compound	symmetry	system	functional	remark	result	measured
CdZn5S4Se2	P3m1	+1.12% shear strain between [11-20] and [1-100]	PET-MAD-S 1.6 (machine-learned potential)	-	min. optical phonon freq. at Γ (imag. as negative) 27.65 cm⁻¹	-
CsRbK₂I₄	P2/m, monoclinic	under 1 GPa	DFT (LDA)	-	calculated energy gap 3.9 eV	-
Al₆P₅As	C222, orthorhombic	ε_[010] = +0.8%, uniaxial	BEEF-vdW	-	atomic volume 21 Å³ per atom	-
In₂Ga₂PAs₃	Fmm2, orthorhombic	-	DFT-r2SCAN	-	maximum phonon frequency at Γ (simulation cell) 326.9 cm⁻¹	-
Sc₃FeO	Pm3̄m, cubic	-	DFT-PBEsol	-	density of electronic states g(E) within roughly 0.2 eV on either side of the Fermi level 1.123 states/eV per atom; degree of spin polarisation around E_F 19.69 %; largest local magnetic moment (spin contribution) 2.186 Bohr magnetons	-
tetragonal LaNbO₄	-	(001)-plane biaxial strain: +1.6%	r2SCAN+SOC	-	energy relative to the unstrained structure 5.433 meV/atom; mean in-plane stress σ_∥ (positive = tensile) 3.743 GPa	-
InGaN₂	R3̄m, rhombohedral	under 1.5 GPa	DFT-r2SCAN	doubtful: the pseudopotential, basis or grid may have caused an error	min. optical phonon freq. at Γ (imag. as negative) 143.5 cm⁻¹	-
NaAgPbSnCl6	R3	-	DFT-r2SCAN	doubtful: two programs disagree under PBEsol	birefringence (n_e − n_o) -0.032	-
Cs₂GeCl₅Br	I4mm, tetragonal	ε_[110] = +0.8%, uniaxial	vdW-DF-cx	-	calculated energy gap 2.0 eV	-
InGaSe₂	Pmn2₁, orthorhombic	-	PET-OMAD-S (machine-learned potential)	-	atomic volume 24 Å³ per atom	-
KPbIrH₆	P3m1, trigonal	-	RPA@r2SCAN	-	heat of formation -0.1 eV/atom	-
orthorhombic MgSiN₂	-	ε_[100] = +2.4%, uniaxial	M05	-	calculated energy gap 6.8 eV	unstrained MgSiN2 (wurtzite-type superstructure, orthorhombic, Pna21): band gap = 5.6 eV (powder, X-ray absorption and emission spectroscopy)